How well do first-principles methods describe BaAl2Si2 (Pnma)?

### Volume
| source | value | notes |
|---|---|---|
| r2SCAN+rVV10 | 23.23 Å³/atom | calculated |
| r2SCAN | 23.43 Å³/atom | calculated |
| PBE | 23.63 Å³/atom | calculated |
| MACE-MPA-0 (machine-learned potential) | 23.45 Å³/atom | calculated |
| r2SCAN+D3 | 23.05 Å³/atom | calculated |
| PET-OMAD-S (machine-learned potential) | 22.82 Å³/atom | calculated |
| measured | 23.17 Å³/atom | 90 K, diffraction |
| measured | 23.16 Å³/atom | 298 K, diffraction |
| measured | 23.12 Å³/atom | 10 K, diffraction |